Calculated properties

HSE12 run on tetragonal TbRu2B2 (space group I4/mmm) (remark: without LO-TO splitting) finished: highest Γ-point phonon frequency = 589 1/cm
PET-OMAD-S (machine-learned potential) run on trigonal Ba2CaTe3 (space group P-3m1) (remark: without LO-TO splitting) finished: highest Γ-point phonon frequency = 186 1/cm
PET-OMat-S (machine-learned potential) run on monoclinic Pb4SSe2Te (space group P2/m), biaxially strained by +1.6% in the (001) plane (remark: without LO-TO splitting) finished: highest Γ-point phonon frequency = 152 1/cm
MACE-MPA-0 (machine-learned potential) run on triclinic Cd4Hg2S4TeSe (space group P1), biaxially strained by +4.5% in the (001) plane (remark: without LO-TO splitting) finished: highest Γ-point phonon frequency = 239 1/cm
DFT-PBEsol run on trigonal Ga3Al3P2Sb4 (space group P3m1), -0.75% uniaxial deformation along [11-20] (remark: without LO-TO splitting) finished: highest Γ-point phonon frequency = 413 1/cm
DFT-PBEsol run on orthorhombic ordered Ge1.5Si1.5C (space group Pmm2) (remark: without LO-TO splitting) finished: highest Γ-point phonon frequency = 614 1/cm
rVV10 run on monoclinic antimony trioxide (Sb2O3) (space group P2_1/c) (remark: without LO-TO splitting) finished: highest Γ-point phonon frequency = 575 1/cm; vs expt.: Sb2O3 (Pccn): highest zone-centre phonon 683.3 cm⁻¹ (powder, Raman)
HSE12s+SOC run on tetragonal TiAuIn2 (space group P4/mmm), -1.2% uniaxial deformation along [001] (remark: without LO-TO splitting) finished: highest Γ-point phonon frequency = 239 1/cm
DFT-PBEsol run on hexagonal ZrOsGa (space group P-62m) (remark: without LO-TO splitting) finished: highest Γ-point phonon frequency = 295 1/cm
DFT-PBEsol run on rhombohedral Ba2PdGa (space group R3m) (remark: without LO-TO splitting) finished: highest Γ-point phonon frequency = 171 1/cm
DFT-PBEsol run on trigonal Ta4NbTiC3 (space group P3m1) (remark: without LO-TO splitting) finished: highest Γ-point phonon frequency = 669 1/cm
hybrid DFT (HSE06) run on cubic SrYAl4 (space group F-43m), biaxially strained by +1% in the (110) plane, cell otherwise fixed (remark: without LO-TO splitting) finished: highest Γ-point phonon frequency = 331 1/cm
DFT (r2SCAN) run on trigonal dicesium hexachloroplutonate (Cs2PuCl6) (space group P-3m1) (remark: doubtful; without LO-TO splitting) finished: highest Γ-point phonon frequency = 316 1/cm
DFT-PBEsol run on rhombohedral PbZn3S2Te2 (space group R3m) (remark: without LO-TO splitting) finished: highest Γ-point phonon frequency = 305 1/cm
DFT-PBEsol run on monoclinic Y4CNS2 (space group P2/m) (remark: without LO-TO splitting) finished: highest Γ-point phonon frequency = 483 1/cm
MACE-MPA-0 (machine-learned potential) run on orthorhombic NbIr (space group Cmmm) (remark: without LO-TO splitting) finished: highest Γ-point phonon frequency = 194 1/cm
PET-OMat-S (machine-learned potential) run on tetragonal Be2CdPbSe4 (space group I-4) (remark: without LO-TO splitting) finished: highest Γ-point phonon frequency = 452 1/cm
DFT (r2SCAN) run on tetragonal Rh3CuIn4 (space group P4/mmm) (remark: without LO-TO splitting) finished: highest Γ-point phonon frequency = 188 1/cm
hybrid DFT (HSE06) run on D022 VNi3, biaxially strained by +0.75% in the (001) plane (remark: without LO-TO splitting) finished: highest Γ-point phonon frequency = 278 1/cm
DFT-PBEsol run on hexagonal LiCaP (space group P6_3/mmc) (remark: without LO-TO splitting) finished: highest Γ-point phonon frequency = 470 1/cm
DFT-PBEsol run on tetragonal Ag2CuSiS4 (space group I-4) (remark: without LO-TO splitting) finished: highest Γ-point phonon frequency = 482 1/cm
HSE06+D3 run on AsAt3 (space group R-3), at 3 GPa (remark: without LO-TO splitting) finished: highest Γ-point phonon frequency = 195 1/cm
DFT-PBEsol run on cubic Cd6HfO8 (space group Fm-3m), using the Ca6HfO8 cell parameters (remark: without LO-TO splitting) finished: highest Γ-point phonon frequency = 574 1/cm
DFT-PBEsol run on trigonal Hf6CNO (space group P312), -1.5% uniaxial deformation along [1-100] (remark: without LO-TO splitting) finished: highest Γ-point phonon frequency = 625 1/cm